Computed values

Measurements on MnF2 (P42/mnm) find an ordered moment of 5.12 μB (for Mn, neutron powder diffraction). We ran WC on rutile-type MnF2 (remark: not the ground state) and found that its maximum site-projected spin moment is 4.479 Bohr magnetons.